DFT (PBEsol) gives ordered Sr$_{0.5}$Ca$_{0.5}$O$_{2}$ [C2, no. 5] (+3% biaxial strain parallel to (001), zero out-of-plane strain) (remark: without LO-TO splitting) a highest phonon wavenumber at q = 0 (without LO–TO splitting) of 856 cm⁻¹.
r2SCAN meta-GGA predicts that BeZnS$_{2}$ (beryllium zinc sulfide) [Pmc2$_{1}$, no. 26] (remark: doubtful) has an average electron effective mass of 0.39 mₑ.
DFT (PBEsol) gives ordered CdS$_{0.5}$Te$_{0.5}$ [Pmn2$_{1}$, no. 31] (at a pressure of 0.5 GPa) a theoretical E$_{g}$^dir of 0.359 eV.
HSE06 hybrid DFT predicts that TaNb$_{6}$Pd intermetallic [I4/mmm, no. 139] has a ΔE$_{f}$ of -0.08 eV atom⁻¹.
r2SCAN meta-GGA predicts that RbCN [Pmmn, no. 59] has a low-frequency dielectric constant of 4.5.
r2SCAN meta-GGA predicts that MnCN$_{2}$ [P$\bar{6}$m2, no. 187] has an average electron effective mass of 1.43 mₑ.
DFT (PBEsol) gives SrAsH [R3m] a volume per atom of 21.4 A^3/atom.
Measurements on ZnAl2O4 (Fd-3m) find a volume of 9.44 Å³/atom (diffraction). PET-OMat-S (machine-learned potential) gives ZnAl$_{2}$O$_{4}$ (zinc aluminum oxide) [Imma, no. 74] a volume per atom of 9.8 A^3/atom.